* C18H12CuS12 in P-1: DFT-LDA volume 11.3 Å³/atom; vs experiment: volume 12.90 Å³/atom (293 K, diffraction)